DFT results

We ran PBEsol on Mg8SeTe7 [Pmm2] (+4.5% uniaxial strain along [010]) and found that its mean electron effective mass is 0.18 electron masses.
When cubic Ir3Fe [Pm-3m, cubic] (under biaxial strain of +2.25% in the (111) plane) is calculated with PBEsol, the density is 18.96 g/cm³, the mean distance to the nearest neighbour is 2.666 Å, the shortest distance from Fe to its first shell of neighbours is 2.666 Å, the longest distance from Fe to its first shell of neighbours is 2.725 Å and the strain normal to the (111) plane is -1.028 %. Experimentally, unstrained Ir3Fe (chengdeite, Pm-3m) has a density of 19.3 g/cm³ (X-ray density).
We ran BEEF-vdW on monoclinic CoNb [P2/m, monoclinic] and found that its reflectance at 589 nm is 61.79 %, its refractive index at 589 nm is 3.537, its extinction coefficient at 589 nm is 4.056, its refractive index at 193 nm is 0.850 and its extinction coefficient at 193 nm is 2.543.
We ran r2SCAN on a two-dimensional crystal of WS2 (both in-plane lattice constants changed by -1%) and found that its electron affinity is 3.8 eV.
We ran GW (G0W0 from r²SCAN) on orthorhombic C2N2Te3 [Pnma, orthorhombic] and found that its theoretical smallest direct gap is 3.113 eV.
We ran MACE-MPA-0 (machine-learned potential) on tetragonal InMoHf2 [P4/mmm, tetragonal] and found that its volume is 20 Å³ per atom.
We ran r²SCAN+SOC on tetragonal BiZnSrSb [I4/mmm, tetragonal] (remark: doubtful: it includes the strain energy of another functional's geometry) and found that its formation energy is -0.6 eV per atom.
We ran rev-vdW-DF2 on hexagonal GeTe2 [P6_3mc, hexagonal] and found that its density of states within about 0.2 eV of the Fermi level is 0.625 states/eV per atom.
When Ba4Hf3O10 [I4/mmm] is calculated with r2SCAN, the theoretical band gap is 4.2 eV.
We ran r2SCAN on tetragonal Ir4SrP3 [P4/mmm, tetragonal] (remark: doubtful) and found that its volume is 17 Å³ per atom.
When cubic Sn3P4 [P-43m, cubic] (under biaxial strain of +0.8% in the (111) plane) is calculated with DD-RSH-CAM, the theoretical smallest direct gap is 1.406 eV and the median energy of the optical transitions is 4.119 eV.
We ran r²SCAN+D3(BJ) on trigonal Mo2WS2Te4 [P3m1, trigonal] (+2% [11-20] uniaxial strain) and found that its theoretical band gap is 0.0 eV.
When L12 Fe3Ga [Pm-3m] (+2% uniaxial strain along [110], other dimensions held) is calculated with r2SCAN, the theoretical band gap is 0.0 eV.
We ran r2SCAN on monoclinic Mo3VB4 [Pm, monoclinic] and found that its volume is 10 Å³ per atom.
When monoclinic CrCuSrS3 [P2_1/m, monoclinic] (AFM ↑↑↓↓) is calculated with LDA (VWN)+U, the net magnetic moment is 0.0 μB per atom.
When orthorhombic HgCuAgGeTe4 [Ama2, orthorhombic] is calculated with HSE06, the density of states within about 0.4 eV of the Fermi level is 0.281 states/eV per atom.
We ran MACE-MPA-0 (machine-learned potential) on Nb4GaS8 [F-43m] and found that its formation energy is -1.0 eV per atom.
When tetragonal CuLiPb2S2F2 [P-4m2, tetragonal] ((001) in-plane biaxial strain of -3.6%, no out-of-plane cell relaxation) is calculated with r2SCAN, the theoretical band gap is 1.5 eV.
We ran HSE06 on orthorhombic ordered Mg0.25Zn0.75S0.5Se0.5 [Fmm2, orthorhombic] and found that its density is 4.137 g/cm³, its mean distance to the nearest neighbour is 2.402 Å, its lattice constant a is 7.934 Å, its lattice constant b is 7.973 Å, its lattice constant c is 11.23 Å and its mean distance from the Zn site to its 4 nearest neighbours is 2.415 Å.
We ran r²SCAN+D3(BJ) on rhombohedral AsAt3 [R-3, rhombohedral] and found that its formation energy is -0.4 eV per atom.
We ran HSE06+D3 on C3H12AlN [R3m] (at 2 GPa) and found that its lattice constant a is 8.779 Å, its lattice constant c is 6.229 Å, its density is 1.068 g/cm³, its mean distance to the nearest neighbour is 1.229 Å, its shortest distance from N to its first shell of neighbours is 1.468 Å and its longest distance from N to its first shell of neighbours is 1.468 Å.
We ran r2SCAN on hexagonal HfZr4SiN2 [P-6m2, hexagonal] and found that its density of states within about 0.2 eV of the Fermi level is 0.568 states/eV per atom.
When tetragonal CuGe4Se3Te2 [I4mm, tetragonal] (under 1 GPa) is calculated with r2SCAN, the change in volume is -2.027 %.
When CoSn2 [I4/mcm] is calculated with r2SCAN, the lattice constant a is 6.316 Å, the lattice constant c is 5.429 Å, the density is 9.088 g/cm³ and the mean distance to the nearest neighbour is 2.716 Å. In experiments on it, a = 6.361, c = 5.452 Å (C16 (CuAl2 type), X-ray diffraction).
We ran r²SCAN+rVV10 on C20H10N2 [P-1] and found that its hole mass (harmonic mean over directions) is 3.001 m_e.
When trigonal Zn5MgSe2Te4 [P3m1, trigonal] is calculated with PET-OMat-S (machine-learned potential), the formation energy is -0.6 eV per atom.
We ran r²SCAN+rVV10 on hexagonal FeZr3Hf3Sb2 [P-62m, hexagonal] and found that its formation energy is -0.5 eV per atom.
We ran SevenNet-l3i5 (machine-learned potential) on orthorhombic CdPt5 [Cmmm, orthorhombic] (remark: without LO-TO splitting) and found that its highest zone-center phonon frequency is 167 cm⁻¹.
We ran PBEsol on monoclinic Ni3Ir7 [C2/m, monoclinic] ((001) in-plane biaxial strain of +2.25%, no out-of-plane cell relaxation) and found that its mean distance to the nearest neighbour is 2.637 Å, its shortest distance from Ir to its first shell of neighbours is 2.633 Å and its longest distance from Ir to its first shell of neighbours is 2.735 Å.
When In2GaAlN4 [Amm2] (+1% uniaxial strain along [100]) is calculated with r2SCAN, the volume is 13 Å³ per atom.
We ran HSE06 on chalcopyrite-type SnZnSb2 (+0.8% [110] uniaxial strain) and found that its theoretical band gap is 0.5 eV. When unstrained SnZnSb2 (I-42d) is measured, the band gap is 0.4 eV.
We ran PBEsol on orthorhombic Ir3FeHf2 [Cmmm, orthorhombic] and found that its lattice constant a is 4.023 Å, its lattice constant b is 12.30 Å, its lattice constant c is 3.726 Å, its density is 17.82 g/cm³, its mean distance to the nearest neighbour is 2.696 Å and its shortest distance from Ir to its first shell of neighbours is 2.661 Å.